Simulation summary

According to r2SCAN meta-GGA, OZn (F-43m) has a bulk modulus of 150 GPa. Measurements on OZn (wurtzite (B4), P63mc) find a bulk modulus of 144 GPa (ultrasonic pulse technique).

At the r2SCAN meta-GGA level, GeNdSc (I4/mmm) shows a density of 5.83 g/cm³, an energy above competing phases of -46 meV/atom and a states at Fermi level of 0.49 per eV per atom.

At the r2SCAN meta-GGA level, the (111) surface plane of MgSe4Y2 (Fd-3m) (remark: perhaps lowered by a distortion) shows a surface energy of 0.70 J/m².

At the r2SCAN meta-GGA level, the (013) surface plane of CuIrLa (Imma) shows a surface energy of 1.15 J/m².

According to G₀W₀@r2SCAN, scheelite O4SrW (I41/a) has a calculated band gap by G0W0 of 7.06 eV.

At the r2SCAN, of the electrons alone, at long wavelengths level, Li2ZrTeO6 (R3) shows a birefringence of 0.041 and a refractive index of 1.992.

At the HSE06 hybrid DFT level, SiS (Cmcm) shows a net moment of 0.00 μB per atom.

At the r2SCAN meta-GGA level, the (112) surface plane of GaSiTa4 (P4/mcc) shows a surface energy of 2.55 J/m².

At the DFT (PBEsol) level, C4TaZr4 (I4/m) shows a shear modulus of 133 GPa and a Young's modulus of 328 GPa.

At the r2SCAN+rVV10 level, CdGe2O5 (P-1) shows a bulk modulus of 150 GPa.

At the phonons alone in r2SCAN, at 300 K level, Nb3GaC2 (P63/mmc) shows a mean free path of electrons at 300 K in r2SCAN, with any correction for spin-orbit coupling of 5.0 nm and a phonon-limited resistivity at 300 K of 63.88 μΩ cm.

According to HSE06 hybrid DFT, Ba2LaO6Ta (C2/m) has an energy of formation of -3.19 eV per atom.